Computed values

MACE-MPA-0 (machine-learned potential) gives AlGaIn2Sb4 (space group P-4m2, #115) (+1.2% isotropic strain within the (001) plane) a volume of 33.1 Å³ per atom.
DFT-PBEsol predicts that Y4As2S3 (space group P-6m2, #187) has a volume of 24.5 Å³ per atom.
GFN1-xTB (tight binding) predicts that HfMo3S8 (space group P-6m2) (remark: doubtful: it relaxed to a cell whose proportions differ from the given one's by over 8%) has a volume of 18.7 Å³ per atom.
DFT (LDA) gives BiSbSeTe2 (space group R3m) a volume of 30.3 Å³ per atom.
DFT-PBEsol predicts that HfBaN2 (space group R3m, #160) (-2.4% isotropic strain within the (0001) plane) has a volume of 18.7 Å³ per atom.
SCAN predicts that cubic gallium monophosphide has a volume of 20.3 Å³ per atom. In the lab, it shows a volume of 20.24 Å³/atom (diffraction).
DFT-r2SCAN predicts that AlIn2P2Sb (space group Imm2, #44) (+2% axial strain in the [001] direction) has a volume of 26.9 Å³ per atom.
DFT-PBEsol gives ZnCdMg2O4 (space group C2/m, #12) a volume of 10.5 Å³ per atom.
rSCAN predicts that AlTa (space group P4/mmm, #123) has a volume of 16.6 Å³ per atom.
DFT-PBE predicts that PbCs4Cl6 (space group R-3c, #167) (-1.6% isotropic strain within the (11-20) plane) has a volume of 39.3 Å³ per atom.
DFT-PBEsol predicts that Mn2NiAgSb2 (space group R3m) has a volume of 18.8 Å³ per atom.
DFT-PBEsol gives Si4Ge3C (space group P-43m, #215) a volume of 17.9 Å³ per atom.